Calculated properties

Compound	Space group	Method	Result	lab value
Na4SrF6	R-3c	DFT-r2SCAN	energy separation ΔE to the next valence band 0.00 eV	-
Fe6 Ga1	R-3m	DFT-r2SCAN	11 component of the elastic stiffness tensor in Voigt notation 310 GPa; 12 component of the elastic stiffness tensor in Voigt notation 127 GPa; 13 component of the elastic stiffness tensor in Voigt notation 79.9 GPa; 33 component of the elastic stiffness tensor in Voigt notation 343 GPa; 44 component of the elastic stiffness tensor in Voigt notation 55.8 GPa; 14 component of the elastic stiffness tensor in Voigt notation 38.0 GPa	-
Ca2 F8 Na1 Pu1	I4/mmm	r2SCAN shifted to the HSE06 gap	threshold energy for direct absorption of 1 per micrometer 3.68 eV; calculated absorption edge offset above Eg 0.04 eV; threshold energy for direct absorption of 10 per micrometer 6.98 eV; α_dir(589 nm) 0.00 per μm; ideal solar cell efficiency η (thickness L = 0.5 μm, direct absorption) 0.2 %	-
C6H4BO2Br	C2/c	r2SCAN+rVV10	cell volume per atom 11.5 Å^3/atom	volume 12.09 Å³/atom (120 K, diffraction)
Ta2WO6	P42/mnm	r2SCAN+U	average atomic basin volume of tantalum from Bader analysis 9.2 Å³; average atomic basin volume of tungsten from Bader analysis 13.6 Å³; average atomic basin volume of oxygen from Bader analysis 12.5 Å³	-
KAmSiSe4	P21	DFT-HSE06	calculated Eg^dir 1.53 eV	-
H1 Sc1 Se1	P-6m2	DFT-r2SCAN	conduction-band effective mass 0.90 mₑ	-
Ge1 N2 Sr1	Pbca	DFT-r2SCAN	conduction-band effective mass 0.32 mₑ	-
KZnGaF6	Imma	DFT-r2SCAN	EFG tensor eigenvalue Vzz for K -0.51 ×10²¹ V/m²; EFG asymmetry (K) 0.43; magnitude of the K quadrupole coupling constant 0.749 MHz; highest NQR transition frequency for K 0.386 MHz; EFG tensor eigenvalue Vzz for Zn -4.27 ×10²¹ V/m²; EFG asymmetry (Zn) 0.53	-
Ag2 Br8 Re1 Tl1	P2/m	r2SCAN+rVV10	m*_DOS,h 1.4 mₑ; effective valence band density of states (300 K) 4.3e+19 cm⁻³; energy offset ΔE to the next same-spin valence band 0.27 eV	-
Rh5 Sc3 Si2	P4/mbm	DFT-r2SCAN	nearest-neighbour Rh–Si distance 2.35 angstrom; nearest-neighbour Sc–Si distance 2.72 angstrom; nearest-neighbour Sc–Rh distance 2.75 angstrom	-
Cr2TiSe4	C2/m	DFT-r2SCAN	bulk modulus B 73 GPa	-
F12 Hf3 O1 Rb2	R-3m	DFT-r2SCAN	EFG tensor eigenvalue Vzz for Hf -17.9 ×10²¹ V/m²; EFG asymmetry (Hf) 0.65; magnitude of the Hf quadrupole coupling constant 1457 MHz; highest NQR transition frequency for Hf 298 MHz; EFG tensor eigenvalue Vzz for O -0.30 ×10²¹ V/m²; EFG asymmetry (O) 0.00	-
Ba2 Ca1 Cu1 F14 Mo2	C2/c	r2SCAN+U	average atomic basin volume of barium from Bader analysis 23.7 Å³; average atomic basin volume of calcium from Bader analysis 11.4 Å³; average atomic basin volume of copper from Bader analysis 9.6 Å³; average atomic basin volume of molybdenum from Bader analysis 12.5 Å³; average atomic basin volume of fluorine from Bader analysis 13.9 Å³	-
Ca2 I1 N2	C2/c	DFT-r2SCAN	energy offset ΔE to the next same-spin valence band 0.15 eV	-
B6 Nb2 V3	Cmmm	DFT-r2SCAN	ε′(633 nm) 2.1; imaginary part of the dielectric constant at a wavelength of 633 nm 21	-
Ba1 Pa1 Rb2 Se4	P2/m	r2SCAN+rVV10 shifted to the HSE06 gap	calculated absorption edge offset above Eg 0.40 eV; threshold energy for direct absorption of 10 per micrometer 4.33 eV; α_dir(589 nm) 0.00 per μm; ideal solar cell efficiency η (thickness L = 0.5 μm, direct absorption) 7.4 %	-
Ca1 Ge1 Rh2	P63/mmc	DFT-r2SCAN	EFG tensor eigenvalue Vzz for Rh -7.19 ×10²¹ V/m²; EFG asymmetry (Rh) 0.93	-
Cl1 Cs1 Np1 Te2	P21/m	r2SCAN+rVV10	electron effective mass mn* (density of states) 8.7 mₑ; Nc at 300 K 6.4e+20 cm⁻³; ΔE to next CB (same spin) 0.05 eV; effective mass of holes 3.1 mₑ; m*_DOS,h 5.1 mₑ; effective valence band density of states (300 K) 2.9e+20 cm⁻³	-
C12H14N4	P-1	DFT-HSE06	calculated Eg^dir 3.34 eV; calculated band gap with SOC 3.20 eV	-
As4 At1 K1 O6	P6/mmm	r2SCAN+rVV10	formation energy per atom -1.38 eV/atom	-
Sr4PSe2Cl	I4/mmm	r2SCAN+rVV10	formation energy per atom -2.19 eV/atom	-
Ce1 H5 Mn1	Cmcm	DFT-r2SCAN	interband ε2 at 0.5 eV 20; interband ε2 at 0.75 eV 17; interband ε2 at 1 eV 11; interband ε2 at 1.25 eV 6.9; interband ε2 at 1.5 eV 4.7; interband ε2 at 2 eV 3.0	-
C16H13BrN2O5Pd	P-1	r2SCAN+rVV10	C 2p orbital occupancy per atom 2.5; occupied C 2p band center relative to the valence band maximum -5.59 eV; O 2p orbital occupancy per atom 4.1; occupied O 2p band center relative to the valence band maximum -5.45 eV; Br 4p orbital occupancy per atom 5.6; occupied Br 4p band center relative to the valence band maximum -0.96 eV	-
K2Cu2Cl5	Ima2	r2SCAN+U+rVV10	average Bader charge of K 0.87 e; average Bader charge of Cu 0.82 e; average Bader charge of Cl -0.67 e	-
Ca1 Mg1 Pt1	Pnma	DFT-r2SCAN	hyperbolic window width 0.00 eV; mean ε2 over 800–2500 nm (interband only, no Drude term) 29	-
O12 Pu3 Rb2 Zn1	P-1	r2SCAN+U	opposite-spin valence band edge below the VBM 0.37 eV; width of the fully spin-polarized energy window above the CBM 0.13 eV	-
Hg1 Te4 V2	C2/m	r2SCAN+rVV10	DOS at EF with SOC 0.41 per eV per atom	-
Co3Ga3Ge	R-3m	DFT-r2SCAN	ε′(633 nm) -3.0; imaginary part of the dielectric constant at a wavelength of 633 nm 14	-
Ca3TeO6	R-3	DFT-r2SCAN	15 component of the elastic stiffness tensor in Voigt notation 7.5 GPa	-
Br2 Lu1 Se2	P-1	DFT-HSE06	calculated band gap Eg 1.95 eV	-
Co1 Zn3 Zr2	R-3m	DFT-r2SCAN	average atomic basin volume of zirconium from Bader analysis 16.1 Å³; average atomic basin volume of cobalt from Bader analysis 16.3 Å³; average atomic basin volume of zinc from Bader analysis 15.8 Å³	-